How well do first-principles methods describe rock-salt KBr?

TO phonon. Calculations give 110 cm⁻¹ with PET-OMAD, harmonic, on a structure that the potential relaxed and DFT didn't, 115 cm⁻¹ with PET-MAD, harmonic, on a structure that the potential relaxed and DFT didn't, 113 cm⁻¹ with MS2, 105 cm⁻¹ with DFT-HSE06, 105 cm⁻¹ with PBE0, 130 cm⁻¹ with DFT (LDA), 112 cm⁻¹ with DFT-PBEsol, 116 cm⁻¹ with DFT-r2SCAN, 116 cm⁻¹ with r2SCANh, 122 cm⁻¹ with optB88-vdW, 128 cm⁻¹ with LAK, 97.9 cm⁻¹ with AM05, 100 cm⁻¹ with DFT-PBE and 116 cm⁻¹ with vdW-DF2. Experiment gives 114 cm⁻¹, 120 cm⁻¹ (NaCl structure, 90 K, inelastic neutron scattering) and 113 cm⁻¹ (infrared reflectivity oscillator fit).

Volume. Calculations give 35.35 Å³/atom with r2SCAN-L, 37 Å³/atom with DFT-HSE06, 35.28 Å³/atom with optB86b-vdW, 34.97 Å³/atom with r2SCAN+rVV10, 35.22 Å³/atom with DFT-PBEsol, 36.07 Å³/atom with DFT-r2SCAN, 38.72 Å³/atom with BEEF-vdW, 35.03 Å³/atom with PET-MAD-S 1.6+D3(BJ) (machine-learned potential), 36.95 Å³/atom with PBE0, 37.67 Å³/atom with DFT-PBE, 32.31 Å³/atom with DFT (LDA), 35.56 Å³/atom with WC, 34.73 Å³/atom with AFQMC and 37.97 Å³/atom with CHGNet 0.3.0 (machine-learned potential). Experiment gives 35.94 Å³/atom (diffraction).

Longitudinal speed of sound. Calculations give 3.26 km/s with r2SCAN+rVV10, 3.21 km/s with optB88-vdW, 3.12 km/s with BEEF-vdW, 3.23 km/s with vdW-DF2, 3.15 km/s with MS2, 2.896 km/s with TPSS, 3.21 km/s with SCAN, 2.999 km/s with DFT-PBE, 2.427 km/s with SevenNet-0 (machine-learned potential), 2.91 km/s with AM05, 3.067 km/s with DFT-PBEsol, 3.303 km/s with DFT (LDA), 2.94 km/s with BLYP and 3.175 km/s with DFT-r2SCAN. Measurements give 3.075 km/s (isotropic speed).

LO phonon. Calculations give 151 cm⁻¹ with DFT-PBE, 152 cm⁻¹ with B3LYP, 165 cm⁻¹ with r2SCAN+D4, 157 cm⁻¹ with PBE0, 163 cm⁻¹ with r2SCANh, 172 cm⁻¹ with HSE06+D3, 168 cm⁻¹ with r2SCAN+D3, 156 cm⁻¹ with DFT-HSE06, 172 cm⁻¹ with DFT (LDA), 162 cm⁻¹ with HSEsol, 163 cm⁻¹ with DFT-r2SCAN, 164 cm⁻¹ with r2SCAN0, 141 cm⁻¹ with revPBE and 159 cm⁻¹ with DFT-PBEsol. Experiment gives 167 cm⁻¹ (NaCl structure, 90 K, inelastic neutron scattering).

Transverse speed of sound. Calculations give 1.78 km/s with optB88-vdW, 1.63 km/s with revPBE, 1.76 km/s with MS2, 1.76 km/s with optB86b-vdW, 1.78 km/s with rVV10, 1.56 km/s with SevenNet-0 (machine-learned potential), 1.8 km/s with vdW-DF2, 1.77 km/s with rev-vdW-DF2, 1.78 km/s with DFT (LDA), 1.694 km/s with DFT-PBE, 1.659 km/s with TPSS, 1.779 km/s with DFT-r2SCAN, 1.78 km/s with vdW-DF3-opt2 and 1.705 km/s with DFT-PBEsol. Measurements give 1.7 km/s (at 298 K) and 1.685 km/s (NaCl structure, polycrystal, derived from elastic constants and density, VRH average).

Cohesive energy. Calculations give 3.18 eV/atom with r2SCAN+rVV10, 3.145 eV/atom with AFQMC, 3.19 eV/atom with diffusion Monte Carlo on cohesion (with LDA's fixed nodes), 2.89 eV/atom with DFT-PBE and 3.08 eV/atom with DFT-r2SCAN. In the lab it is 142 kcal/mol, or 3.08 eV per atom (six-coordinate structure) and 3.05 eV per atom.